First-principles data

Mn2CoGe (F-43m), at 12 GPa; mBEEF (remark: doubtful); magnetic moment 0.8 μB/atom; vs measured: Mn2CoGe (F-43m) at ambient pressure: saturation moment per atom 0.7475 μB (polycrystal, 5 K, SQUID)
Al5 Au1 Mo1 Ta1 (Pmm2, No. 25); r2SCAN; density 8.140 g cm⁻³; mean nearest-neighbour distance 2.668 Å; unit cell dimension a 3.724 Å; b-axis lattice constant 3.810 Å; unit cell dimension c 8.755 Å; average distance from the Ta site to its 12 nearest neighbors 2.833 Å
Al1 Ge1 Sc1 (Cmcm, No. 63); PET-MAD-S 1.6 (machine-learned potential); formation energy -0.6 eV atom⁻¹
CH3N3O2S (P-1, No. 2); TM (remark: doubtful); directional harmonic mean hole mass ⟨1/mh*⟩⁻¹ 4.572 m_e
ScHf4Tl5 (P4/mmm); PET-OMat-S (machine-learned potential) (remark: without LO-TO splitting); highest-frequency Γ mode without LO–TO splitting 181 cm-1
CoNiSn (F-43m); PET-OMat-S (machine-learned potential) (remark: not the ground state); lowest Γ-point phonon frequency excluding acoustic modes (imaginary reported as negative) 154.7 cm-1
Cu7Pb (Fm-3m); r2SCAN; volume per atom 13 Å³/atom
Br5 Cu1 K4 (R3m, No. 160); PET-MAD-S 1.6 (machine-learned potential); volume per atom 42 Å³/atom
Cr1 Ru1 Ta2 (P4/mmm, No. 123); WC; near-Fermi-level density of states (DOS, window half-width ≈ 0.2 eV) 0.386 states/eV per atom; mean Fermi speed 3.686 10⁵ m/s
carbon diselenide (P4_2/mnm, No. 136), at p = 3 GPa; SCAN+rVV10; calculated E_gap 1.5 eV
Zn4SnTe4Se (Cm); HSEsol; calculated lowest direct bandgap 1.850 eV
Mo1 Pd1 Ti2 (P4/mmm, No. 123); optB88-vdW (remark: without LO-TO splitting); highest-frequency Γ mode without LO–TO splitting 290 cm-1
C1 Ge1 O4 (I-4, No. 82); SevenNet-l3i5 (machine-learned potential); volume per atom 11 Å³/atom
Cu2CrI6 (R3); PBEsol+DMFT; calculated E_gap 0.0 eV
Sc3Hf2TaRu6 (Cmmm); optB88-vdW (remark: doubtful: it includes the strain energy of another functional's geometry); formation energy -0.7 eV atom⁻¹
Al3 Ru2 (I4/mmm, No. 139), -1% (001) biaxial strain; LDA; calculated E_gap 0.0 eV